| Crystal | Space group | System | Method | Remark | Result | experiment |
|---|---|---|---|---|---|---|
| SrIn2SiSeS5 | P31 | - | HSE06+D3 | - | calculated band gap 2.7 eV | - |
| Al3GaGe4As4O24 | P-3, no. 147 | - | r2SCAN+rVV10 | - | density-of-states mass of the electrons 0.34 mₑ; density-of-states mass of the holes 5.88 mₑ; electrons' least distance to the next band, among the states near their edge 0.70 eV; electron mass in the lightest direction 0.31 mₑ; electron mass in the heaviest direction 0.47 mₑ; distance from the electrons' edge to the other spin's 0.00 eV | - |
| KYTe2 | R-3m | - | QSGW with the vertex | - | band gap by QSGW with the vertex 2.61 eV; least direct gap by QSGW with the vertex 3.64 eV | - |
| Ru3Mn2Si(010) surface | Immm, no. 71 | - | DFT (r2SCAN) | - | surface energy 2.4 J/m² | - |
| GaTlO2 | P-1, no. 2 | - | DFT (r2SCAN) | - | magnetic moment 0.0 μB per atom | - |
| KB5C | P4mm, no. 99 | - | DD-r2SCANH | - | calculated band gap 1.9 eV | - |
| Zr2NiTe2 | P-3m1, no. 164 | - | DFT-LDA | - | density 7.14 g/cm³; energy above competing phases 403 meV/atom; states at Fermi level 1.38 per eV per atom | - |
| Cu2SrO2 | I41/amd, no. 141 | N at the O position (N_O) | the study of a defect in HSE06 (with r2SCAN's lattice and size correction) | - | defect's acceptor level by HSE06, above the valence-band top 1.14 eV; defect's deepest level by HSE06, from the nearer band edge 1.14 eV | - |
| MgRb2S2 | Ibam, no. 72 | - | r2SCAN+rVV10 | - | magnetic moment 0.0 μB per atom | - |
| PrNaTe2 | I4/mcm, no. 140 | - | hybrid DFT (HSE06) | 4f levels left out | calculated least direct gap 0.67 eV; calculated band gap with spin-orbit coupling 0.45 eV | - |
| Pt4Zr3As4(110) surface | P-43m, no. 215 | - | DFT (r2SCAN) | - | surface energy 1.5 J/m² | - |
| PdP2 | C2/c | - | DFT (r2SCAN) | - | formation energy -0.5 eV per atom | - |
| FeCo2Ge2As4 | P21/c | (30-2) surface, no spin | DFT (r2SCAN) | - | surface energy 1.1 J/m² | - |
| ZnK2H4 | Pnma, no. 62 | - | DFT (r2SCAN) | - | electronic permittivity by r2SCAN 2.89 | - |
| MgCdBe2Te4 | Pc | - | DFT (r2SCAN) | - | shear modulus 23 GPa; Young's modulus 60 GPa | - |
| ThGe | I41md | (114) surface | DFT (r2SCAN) | - | surface energy 0.8 J/m² | - |
| Sc2CF | I41/amd | - | DFT (PBEsol) | - | density 4.04 g/cm³; energy above competing phases 67 meV/atom; states at Fermi level 0.34 per eV per atom | - |
| Ba3CoTa2O9 | P-3m1 | - | r2SCAN+U | the magnetic order is undecided | magnetic moment 0.0 μB per atom | saturation moment per atom = 0.1033 μB (hexagonal (trigonal) triple perovskite, powder, 2.1 K, magnetisation isotherm) |
| Th2ZnN2 | I4/mmm, no. 139 | - | DFT (r2SCAN) | - | bulk modulus 71 GPa | - |
| RbAsN2(010) surface | Cmce, no. 64 | - | DFT (r2SCAN) | - | ionization energy 2.5 eV | - |
| SnNbO4 | Cm | - | DFT (r2SCAN) | - | depth of the self-trapped hole's level 1.53 eV; hole self-trapping energy 0.74 eV | - |
| Co3(BO3)2 | Pnnm | - | r2SCAN+U | - | formation energy -1.9 eV per atom | - |
| ScLa3S | P4/nmm, no. 129 | - | r2SCAN+rVV10 | the magnetic order is undecided | largest atomic moment 0.18 μB; magnetisation 0.04 T; size of the spin polarisation at Fermi level 8 %; lead of parallel spins over the best other order 0.0 meV per magnetic atom | - |
| CuZr2Si2AsTe | P4/nmm, no. 129 | - | r2SCAN+rVV10 | - | density 6.38 g/cm³; cohesive energy 5.25 eV/atom; states at Fermi level 0.182 per eV per atom | - |